At the DFT-HSE06 level, Ta₃P₅ (space group Cmcm) shows a volume per atom of 17.4 Å^3/atom.

According to DFT-PBEsol, Ga₂BaO₄ (space group C2) has a conduction-band effective mass of 0.36 m_e.

At the SevenNet-l3i5 (machine-learned potential) level, W₂NbHfN₄ (space group P3m1) shows a lowest ω_opt(Γ) (< 0 if imaginary) of -161.8 cm^-1.

At the DFT-HSE06 level, ordered In₀.₅Al₀.₅S (space group Pnma) (cell parameters taken from InAlSe₂) shows a computed minimum direct energy gap of 1.948 eV.

According to DFT-PBEsol, In₃Ga₂P₃Bi₂ (space group R3m) (remark: without LO-TO splitting) has a top zone-centre optical mode of 371 cm^-1.

According to DFT (LDA), fluorite-type CoSi₂ (space group Fm3̄m) has a density of states within about 0.2 eV of the Fermi energy of 0.335 states/eV per atom, an average band velocity magnitude at EF of 7.649 10⁵ m/s, a direction-averaged Drude plasma frequency of 6.563 eV and a direction-averaged ρλ of 9.105 10⁻¹⁶ Ω m². In the lab, it shows a plasma energy of 5.8 eV (optical).

At the PET-MAD-S 1.6 (machine-learned potential) level, KRhSSe (space group R3m) shows an E_form of -0.91 eV/atom.

According to r²SCAN+D4, AgKF₆ (space group R3̄m) has an ε(0) of 5.1.

According to DFT-r2SCAN, Ba₄H₄ICl₃ (space group I4mm) (remark: without LO-TO splitting) has a top zone-centre optical mode of 883 cm^-1.

According to DFT-PBEsol, ZnCdSn3O8 (space group Cm) (+1.5% uniaxial strain along [010], other dimensions held) (remark: without LO-TO splitting) has a top zone-centre optical mode of 638 cm^-1.

At the RPA@r²SCAN level, GaS (space group R3m) shows an E_form of -0.87 eV/atom. Experiment gives GaS (P63/mmc) a formation enthalpy of -50 kcal/mol (298 K).

At the rVV10 level, TaTe₂ (space group R3m) shows a volume per atom of 28.1 Å^3/atom. In experiments on TaTe2 (C2/m), the volume is 26.32 Å³/atom (diffraction).